TiSiO<sub>4</sub> (titanium orthosilicate) [No. 65], (010) surface, 9.4 Å thick film by PBE → theoretical band gap 0.58 eV
ordered Mg<sub>0.5</sub>Cd<sub>0.5</sub>SnO<sub>3</sub> [No. 8] by HSE06@PBE → theoretical band gap 2.69 eV
TiPtSi<sub>2</sub>, (010) slab, roughly 11 angstroms thick, using the ordered phase's crystallographic axes, outermost silicon atoms replaced by germanium by PBEsol → theoretical band gap 0.00 eV
PbSO<sub>3</sub> (lead sulfite) [No. 62] by PBEsol → theoretical band gap 3.77 eV
GeSb2Se2Te2 [R3m] by HSE06 → theoretical band gap 0.18 eV
V2WC3 [P-62c], (10-10) surface, 12.8 Å film by PBE → theoretical band gap 0.00 eV
ordered Mg<sub>0.5</sub>Hg<sub>0.5</sub>Se<sub>0.25</sub>Te<sub>0.75</sub> [No. 6] by PBEsol (remark: doubtful: the gap is so narrow that the bands may be crossed or inverted) → theoretical band gap 0.03 eV
InTaS<sub>2</sub>Se<sub>2</sub> [No. 6], atomically thin sheet, 1L by HSE06 → theoretical band gap 0.83 eV
InGaO<sub>3</sub> [No. 146] by HSE06 → theoretical band gap 3.29 eV [experiment: InGaO3 (β-Ga2O3 type, C2/m): band gap 3.3 eV (approximate)]
monoclinic gallium(III) oxide(100) surface, 11.9 Å thick film by RPBE → theoretical band gap 2.32 eV [experiment: bulk Ga2O3 (β, C2/m): optical gap 4.7 eV (single crystal, (100) face, UV transmission)]
NbVW<sub>2</sub>S<sub>7</sub>Se [No. 6] by GFN1-xTB (tight binding) → theoretical band gap 0.00 eV
Cd<sub>2</sub>HgSTe<sub>2</sub>(010) surface [No. 44], 8.9 Å thick film by SCAN → theoretical band gap 1.09 eV
Al2ScGaN4 [Cm] by HSE06 → theoretical band gap 3.28 eV
CdCl2-type cobalt(II) chloride [No. 166] by PBEsol0 → theoretical band gap 4.79 eV [experiment: optical gap 3.35 eV (single crystal, charge-transfer absorption edge)]
rutile titanium dioxide(100) surface, 9.2 Å thick film by HSEsol → theoretical band gap 3.98 eV [experiment: bulk TiO2 (rutile, P42/mnm): band gap 3.01 eV]
t-zirconium dioxide by HSE06 → theoretical band gap 5.72 eV [experiment: band gap 5.8 eV (tetragonal)]